DFT results

r2SCANh predicts that orthorhombic CdGaSb$_3$ in Pna2$_1$, #33 has an atomic volume of 32.8 A^3/atom.
r2SCAN gives rhombohedral Li$_2$Ge$_2$(AsO$_6$)(AsO$_4$) in R3, #146 an atomic volume of 11.8 A^3/atom.
Boltzmann equation in r2SCAN predicts that Cu3TaTe4 in P-43m (temperature: 300) has a direction-averaged lattice contribution to the thermal conductivity at 300 K from Boltzmann transport theory at the r2SCAN level of 4.43 W m⁻¹ K⁻¹, a lattice thermal conductivity along the least conductive direction at 300 K (BTE, r2SCAN) of 4.43 W m⁻¹ K⁻¹, a ratio of maximum to minimum directional lattice thermal conductivity at 300 K from the Boltzmann transport equation with the r2SCAN functional of 1.00, a mean relative phonon linewidth at 300 K (BTE, r2SCAN) of 1.27 % and an off-diagonal share of the lattice thermal conductivity at 300 K from r2SCAN Boltzmann transport of 0.98 %.
r2SCAN+rVV10 gives tetragonal HfTa$_2$Sb in P4$_2$/mmc, #131 a shear elastic modulus of 49 GPa and an E-modulus of 133 GPa.
HSE06 predicts that rhombohedral CaAl$_2$Si$_2$As$_2$ in R-3m, #166 (temperature: 300) has a lattice part of the thermal conductivity parallel to c at 300 K (Boltzmann transport theory, HSE06 hybrid DFT) of 12.71 W m⁻¹ K⁻¹.
r2SCAN predicts that Mg3Al13O2 in P-3m1 has a bulk modulus B of 94 GPa.
Boltzmann equation in r2SCAN predicts that orthorhombic BeSc$_2$Se$_4$ in Pnma, #62 (temperature: 300) has a directionally averaged lattice contribution to the thermal conductivity at 300 K (DFT, r2SCAN) of 5.08 W m⁻¹ K⁻¹, a lattice thermal conductivity along the least conductive direction at 300 K (BTE, r2SCAN) of 4.19 W m⁻¹ K⁻¹, a ratio of maximum to minimum directional lattice thermal conductivity at 300 K from the Boltzmann transport equation with the r2SCAN functional of 1.41, a r2SCAN average phonon linewidth-to-frequency ratio at 300 K of 1.2 % and an off-diagonal share of the lattice thermal conductivity at 300 K from r2SCAN Boltzmann transport of 5.22 %.
r2SCAN gives SmNi2B2C in I4/mmm a relative spread of the superconducting gap Δ$_k$ across the Fermi surface in r2SCAN of 147 %, a clean-limit coherence length (r2SCAN) of 638 nm, a λ$_L$ (clean limit, r2SCAN) of 50 nm, a twice the first moment of the Eliashberg function α²F(ω) in r2SCAN of 671 meV² and a logarithmic moment ω$_{log}$ of the Eliashberg spectral function at the r2SCAN level of 25.2 meV.
r2SCAN gives orthorhombic beryllium silicate (Be$_2$SiO$_4$) in Pnma, #62 a bulk modulus B of 136 GPa. As measured, Be2SiO4 (phenakite, R-3) has a bulk modulus of 201 GPa (single crystal, isothermal, single-crystal XRD compression).
the bands' velocities (r2SCAN, with PBEsol's spin-orbit correction) predicts that tetragonal ordered Hf$_{0.5}$Zr$_{0.5}$Os in P4/mmm, #123 (spin-orbit: if heavy) has an intraband plasma energy at the r2SCAN level of 4.07 eV.
r2SCAN+rVV10 predicts that In2TaW3O12 in Pn-3m has a spectral bandwidth of optical hyperbolicity of 0.00 eV, a C* value in CIELAB colour space of 24, a lightness L* of 50, an a* (+ red, − green) of -4, a yellowness (b*) of 24 and a smallest eigenvalue of the plasma frequency tensor of 3.59 eV.
Boltzmann equation in r2SCAN+U gives cubic nickel(II) oxide (NiO) in Fm-3m, #225 (temperature: 300, grain: 20) an average frequency-normalised phonon broadening at 300 K from r2SCAN+U Boltzmann transport calculations of 1.29 % and a relative contribution of phonon coherences to the lattice thermal conductivity at 300 K (BTE, r2SCAN+U) of 0.35 %.
r2SCAN predicts that rhombohedral InSbTeSe$_2$ in R3m, #160 has a formation energy of -0.43 eV atom⁻¹.
r2SCAN predicts that triclinic Ca$_5$SnSi$_2$O$_8$I$_4$ in P1, #1 has a net magnetization of 0.00 Bohr magnetons per atom.
r2SCAN predicts that trigonal Zr$_5$BrCl$_3$ in P3m1, #156 has an atomic volume of 23.9 A^3/atom.
r2SCAN+rVV10 predicts that tetragonal Cu$_4$Mn$_{13}$Al$_{11}$Te$_{32}$ in P-4, #81 has an atomic volume of 30.0 A^3/atom.
r2SCAN+rVV10 gives 2H-VTe2 in P63/mmc a shear elastic modulus of 20 GPa and an E-modulus of 50 GPa.
r2SCAN gives tetragonal TiMo$_7$ in P4/mmm, #123 a ρ of 9.57 g/cc, an energy relative to competing phases of 5 meV per atom, an E$_{coh}$ of 5.60 eV atom⁻¹ and an electronic density of states at the Fermi level N(E$_F$) of 0.49 per eV per atom.
PBEsol predicts that rhombohedral Cs$_3$B$_7$O$_{12}$ in R3m, #160 has a maximum longitudinal piezoelectric stress coefficient of 0.85 C m⁻², a hydrostatic piezoelectric strain constant of 6.3 pC/N, a max. k_t² of 10.0 % and a minimum principal strain per unit electric field along the polar axis of -1.0 pC/N.
r2SCAN+rVV10 predicts that tetragonal BaHg$_2$ZnTe$_4$ in I-42m, #121 has a net magnetization of 0.00 Bohr magnetons per atom.
r2SCAN+U gives spinel Cu2GeO4 in I41/amd a ρ of 5.88 g/cc and an energy relative to competing phases of 16 meV per atom.
r2SCAN predicts that orthorhombic CsGaOF$_2$(130) in Pbcm, #57 has a γ$_{surf}$ of 0.24 J m⁻².
HSE06 with spin-orbit coupling predicts that monoclinic GeSiSe$_3$ in C2/m, #12 has an electron density-of-states effective mass on the n side of 0.62 m0 and a theoretical minimum direct gap minus fundamental gap of 0.03 eV.
r2SCAN gives witherite (BaCO3) in Pnma a formation energy of -2.45 eV atom⁻¹. Measurements on it find a formation enthalpy of -1216.3 kJ/mol (witherite, 298 K).
r2SCAN predicts that calcite-type scandium borate in R-3c, #167 (temperature: 300) has a κ$_L$ along c at 300 K (r2SCAN-BTE) of 17.16 W m⁻¹ K⁻¹. In experiments on it, the thermal conductivity is 23 W/(m K) (along c, 300 K, absolute steady-state longitudinal heat flow).
r2SCAN predicts that rhombohedral ordered RuGe$_{0.4375}$Si$_{0.5625}$ in R3, #146 has a formation energy of -0.48 eV atom⁻¹.
HSE06 predicts that orthorhombic SrBe$_2$Si$_2$O$_7$ in Pmn2$_1$, #31 has a theoretical smallest valence-to-conduction band separation at the same k-point of 7.73 eV.
r2SCAN gives cubic vanadium(II) fluoride (VF$_2$) in Pa-3, #205 a net magnetization of 0.00 Bohr magnetons per atom.
r2SCAN gives cubic TiNiZn$_2$ in F-43m, #216 a net magnetization of 0.00 Bohr magnetons per atom.
r2SCAN+rVV10 predicts that orthorhombic CdAl$_2$SiN$_4$ in Cmc2$_1$, #36 has a shear elastic modulus of 105 GPa and an E-modulus of 267 GPa.
r2SCAN+U predicts that tetragonal NiPtO$_2$ in I4$_1$22, #98 has a formation energy of -0.85 eV atom⁻¹.
r2SCAN+rVV10 predicts that trigonal Hf$_3$Mo$_4$S$_{14}$(11-24) in P312, #149 has a γ$_{surf}$ of 0.90 J m⁻².